orthorhombic MgSiN2 (Pna21), (010) surface, 6.5 Å film
functional: PBEsol
calculated smallest direct gap: 3.016 eV
expt.: MgSiN2 (Pna21): smallest direct gap 6.35 eV (film, optical transmittance)

InTe (R3m), sheet, 2 layers thick
functional: r2SCAN+rVV10
calculated smallest direct gap: 1.456 eV
expt.: InTe (P63/mmc): band gap 2.1 eV (film, 1 layer, scanning tunnelling spectroscopy)

Pb2SeTe (Pmc21)
functional: PBEsol
calculated smallest direct gap: 0.362 eV
expt.: PbSe0.5Te0.5 (alloy, Fm-3m): band gap 0.3 eV (300 K, optical gap)

GaS (P-6m2), sheet, 4 layers thick
functional: LDA
calculated smallest direct gap: 1.737 eV
expt.: bulk GaS (P63/mmc): smallest direct gap 3.05 eV

SnSSe (P3m1), sheet, 3 layers
functional: revPBE+D3(BJ)
calculated smallest direct gap: 1.229 eV

Bi2Sb2SeTe5 (Cm), sheet, 2 layers
functional: optB86b-vdW
calculated smallest direct gap: 0.430 eV

rock-salt SrO (Fm-3m), (001) surface, 7.8 Å film
functional: HSE06
calculated smallest direct gap: 3.345 eV
expt.: bulk SrO (NaCl type, Fm-3m): smallest direct gap 5.79 eV (single crystal, 2 K, direct gap at X point)

MgZnSe2, (11-20) film, about 10 Å thick
functional: HSE06@PBE
calculated smallest direct gap: 3.269 eV